TPSS run on Ni2Al3 (I4/mmm) finished: density of states within about 0.2 eV of the Fermi level = 0.263 states/eV per atom
HISS+SOC run on ordered TaSe0.75S1.25 (No. 160) finished: computed band gap = 0.00 eV
HSE06 hybrid DFT run on V2PdAuS4 (P312) (remark: doubtful: it includes the strain energy of another functional's geometry) finished: energy relative to the P-3m1 order = 6.460 meV/atom
HISS run on Ta5WCo4 (P4/mmm), at 3 GPa finished: density of states within about 0.2 eV of the Fermi level = 0.637 states/eV per atom
MS2 run on NiAs-type scandium monotelluride (remark: doubtful) finished: mean Fermi velocity = 3.311 10⁵ m/s
PET-OMat-S (machine-learned potential) run on Ta4Mo (R-3m) (remark: without LO-TO splitting) finished: highest zone-center phonon = 196 cm⁻¹
TM run on Sr-Au-Bi compound SrAuBi (No. 187) (remark: doubtful: it includes the strain energy of another functional's geometry) finished: formation energy = -0.62 eV per atom
r2SCAN meta-GGA run on ScGa2YN4 (scandium gallium yttrium nitride) (No. 25) finished: formation energy = -1.09 eV per atom
BEEF-vdW run on Zr3S2Se2Te2 (No. 164), -1% biaxial strain in the (0001) plane finished: volume = 27.9 Å³ per atom
r2SCAN meta-GGA run on BaTiRuO6 (barium titanium ruthenium oxide) (No. 163) finished: formation energy = -2.32 eV per atom
HSE06 hybrid DFT run on tantala (No. 12), +1.6% uniaxial strain along [001] finished: computed band gap = 4.75 eV; vs lab value: unstrained Ta2O5 (phase not stated): band gap = 4.0 eV
PET-MAD-S 1.6 (machine-learned potential) run on tantalum hemicarbide (No. 140) finished: volume = 12.9 Å³ per atom; vs lab value: Ta2C (P-3m1): volume = 13.77 Å³/atom (293 K, diffraction)
r2SCAN meta-GGA run on YGaCO (No. 186) finished: formation energy = -1.57 eV per atom
DFT (PBEsol) run on K2NaUI6 (potassium sodium uranium iodide) (No. 225) (remark: doubtful) finished: hole mass (harmonic mean over directions) = 4.814 m_e
r2SCAN meta-GGA run on Au4In3Sn3Sb2 (gold indium tin antimonide) (No. 160), -0.5% biaxial strain in the (0001) plane finished: density of states within about 0.4 eV of the Fermi level = 0.407 states/eV per atom, energy relative to the unstrained cell = 0.180 meV/atom, mean in-plane stress, positive in tension = -0.255 GPa
DFT (PBEsol) run on Hg3S2Se (No. 115), P-4m2 order with 44% unlike pairs finished: volume = 26.6 Å³ per atom
MACE-MPA-0 (machine-learned potential) run on Sc2PtCoGa4 (Amm2) finished: bulk modulus = 113 GPa
HSE12 run on ZrVNi2Si4 (P4mm) finished: magnetic moment = 0.19 μB per atom
DFT (PBEsol) run on Nb7Ge (niobium germanide) (No. 139), +3% uniaxial strain along [110], other dimensions held finished: computed band gap = 0.00 eV
r2SCAN+rVV10 run on La-Rh-Pt-Pb compound La2RhPt3Pb4 (No. 115) finished: computed band gap = 0.00 eV
MACE-MPA-0 (machine-learned potential) run on Sb2RuFeO6 (Cm) (remark: doubtful: it relaxed to a cell whose proportions differ from the given one's by over 8%) finished: bulk modulus = 72 GPa
r2SCAN meta-GGA run on Y2NiAl4Ge2 (yttrium nickel aluminum germanide) (No. 139) finished: volume = 18.3 Å³ per atom
DFT (PBEsol) run on Fe2NiZnC (iron nickel zinc carbide) (No. 123), spins parallel finished: lattice constant a = 3.707 Å, lattice constant c = 3.765 Å, density = 7.953 g/cm³, mean distance to the nearest neighbour = 2.013 Å
r2SCAN meta-GGA run on Hf3Ta5N8 (Amm2) finished: density = 14.73 g/cm³, mean distance to the nearest neighbour = 2.214 Å, lattice constant a = 5.549 Å, lattice constant b = 6.033 Å, lattice constant c = 10.45 Å, mean distance from the Hf site to its 6 nearest neighbours = 2.236 Å
r2SCAN+rVV10 run on Au-Ni compound Au3Ni5 (No. 119), no spin finished: volume = 12.9 Å³ per atom
DFT (PBEsol) run on Cd2Zn2SeTe3 (Pmm2) finished: hole mass (harmonic mean over directions) = 0.150 m_e, energy relative to the Fmm2 order = 2.509 meV/atom
DFT (PBEsol) run on Ni-Ag-Cu-Al compound Ni3AgCu2Al2 (No. 160) finished: formation energy = -0.21 eV per atom
SevenNet-0 (machine-learned potential) run on Ta2NbWCo8 (P-4m2) finished: shear modulus (Hill average) = 55.58 GPa, Young's modulus (Hill average) = 153.8 GPa, elastic constant C11 = 300.0 GPa, elastic constant C12 = 170.1 GPa, elastic constant C13 = 192.4 GPa, elastic constant C33 = 276.0 GPa
HSE06 hybrid DFT run on Sc-Pd-Ga compound ScPdGa (No. 187) (remark: doubtful: it includes the strain energy of another functional's geometry) finished: energy relative to the Pnma structure = 50.10 meV/atom
r2SCAN meta-GGA run on Na5AgAs2S8 (Pm), -1.5% uniaxial strain along [010] (remark: doubtful) finished: electron effective mass = 0.46 electron masses
MACE-MPA-0 (machine-learned potential) run on L1₁-ordered PtCu finished: volume = 14.0 Å³ per atom
DFT (PBEsol) run on BaNbSb2 (barium niobium antimonide) (No. 166) finished: elastic Debye temperature = 223.3 K